1. BaLa$_2$BeO$_5$ (space group P2$_1$/c): r2SCAN ΔE$_f$ -3.38 eV per atom
2. UCoAs$_2$ (space group P4/nmm): r2SCAN (remark: the magnetic order is undecided) max. atomic moment 2.00 Bohr magnetons, spontaneous magnetization 0.09 T, absolute value of the spin polarization at E$_F$ 49 %, energetic preference for ferromagnetism over the lowest-lying alternative ordering -82 meV per magnetic atom [expt.: net moment = 0.45 μB/atom (roughly)]
3. MoF$_3$(01$\bar{1}$2) surface (space group R$\bar{3}$c): r2SCAN (remark: may be polar) surface energy σ 1.01 J/m^2
4. Ta$_4$Pd$_3$Te$_{16}$ (space group C2/m): r2SCAN+rVV10 bulk elastic modulus 37 GPa
5. Lu$_8$Y$_7$MnO$_{24}$ (space group C2/m): r2SCAN0 (remark: the magnetic order is undecided) total magnetic moment per atom 0.10 μB per atom
6. Mg2RhAg (space group P4/mmm): r2SCAN+rVV10 ΔE$_f$ -0.36 eV per atom
7. chalcopyrite ZnSiAs$_2$(110) surface: r2SCAN+rVV10 surface energy σ 0.91 J/m^2
8. HgInAsSe(11$\bar{2}$0) surface (space group R3m): r2SCAN+rVV10 surface energy σ 0.48 J/m^2
9. Cu$_2$ZnSiS$_4$(120) surface (space group Pmn2$_1$): r2SCAN r2SCAN molecular adsorption energy of H$_2$ -0.06 eV
10. Sr$_3$WO$_6$ (space group P2$_1$/c): r2SCAN calculated electronic band gap 3.51 eV
11. Ca2TaMoO6 (space group P21/m): r2SCAN+U ρ 6.14 g/cm3, signed distance to the hull of all other phases (positive above) -13 meV/atom
12. Nb$_3$Mo$_{13}$ (space group Pm$\bar{3}$m): r2SCAN volume per atom 16.0 A^3/atom
13. Gd$_3$GaO$_6$ (space group Cmc2$_1$): r2SCAN+rVV10, with faces that a learned potential relaxed and DFT didn't formation energy of a 5 nm nanoparticle from MLIP-relaxed slabs (no DFT relaxation) -3.258 eV per atom
14. Hf15SiO32 (space group P1): r2SCAN bulk elastic modulus 196 GPa
15. In$_2$Sn$_5$Bi$_2$(311) surface (space group C2/m): r2SCAN+rVV10 E$_{vac}$ − E$_F$ 4.12 eV
16. Ba2PdGa (space group R3m), (0001) surface: RPBE DFT (RPBE) adsorption energy for H* -0.29 eV
17. PdIn$_{31}$Sb$_{32}$ (space group P$\bar{4}$3m): r2SCAN+rVV10 total magnetic moment per atom 0.00 μB per atom
18. NaBaBO$_3$ (space group C2/m): HSE06 calculated electronic band gap 5.53 eV
19. Y$_3$FeGe$_3$ (space group C2/m): r2SCAN max. atomic moment 2.59 Bohr magnetons, spontaneous magnetization 0.00 T, absolute value of the spin polarization at E$_F$ 0.00 %, energetic preference for ferromagnetism over the lowest-lying alternative ordering -91 meV per magnetic atom
20. W$_3$Al$_2$Si$_4$(001) surface (space group C2): r2SCAN r²SCAN ΔE$_{ads}$(O) -1.46 eV, r²SCAN ΔE$_{ads}$(C) 1.80 eV, E$_{ads}$(C) − E$_{ads}$(O) (r2SCAN) 3.26 eV
21. Cu$_2$BeGeSe$_4$ (space group I$\bar{4}$2m), neutral V$_\text{Se}$, Se-rich: r2SCAN formation energy 2.09 eV
22. TeSe5 (space group C2): r2SCAN+rVV10 ρ 5.18 g/cm3, signed distance to the hull of all other phases (positive above) 1 meV/atom, cohesive energy of the solid 2.67 eV per atom
23. ordered Ga$_{0.75}$Al$_{0.25}$Se (space group P6$_3$mc): r2SCAN+D4 total magnetic moment per atom 0.00 μB per atom
24. defect chalcopyrite CdAl$_2$Te$_4$: QSGW with the vertex quasiparticle band gap from QSGW including vertex corrections 3.04 eV, vertex-corrected QSGW direct band gap 3.04 eV
25. La$_3$Al$_5$O$_{12}$ garnet: r2SCAN+U ΔSCF, scaled to measurement estimated E$_{abs}$ (Ce³⁺, lowest 4f→5d) 2.35 eV
26. LaZrPt(101) surface (space group Pnma): r2SCAN E$_{vac}$ − E$_F$ 2.76 eV
27. ordered CdSe$_{0.2}$S$_{0.8}$ (space group R3m): G0W0 from r2SCAN one-shot GW band gap 1.98 eV
28. SiAs$_4$Te$_7$ (space group P$\bar{3}$m1): r2SCAN+D4 volume per atom 27.5 A^3/atom
29. L21 Co$_2$TiAl(331) surface: r2SCAN surface energy σ 2.80 J/m^2
30. La2MgRuO6 (space group R-3): r2SCAN G 74 GPa, Young's modulus (Y) 193 GPa
31. ScZrFe$_4$ (space group F$\bar{4}$3m): r2SCAN bulk elastic modulus 131 GPa
32. Fe5B2 (space group Cmmm): r2SCAN max. atomic moment 2.83 Bohr magnetons, spontaneous magnetization 2.09 T, absolute value of the spin polarization at E$_F$ 10 %, energetic preference for ferromagnetism over the lowest-lying alternative ordering 33 meV per magnetic atom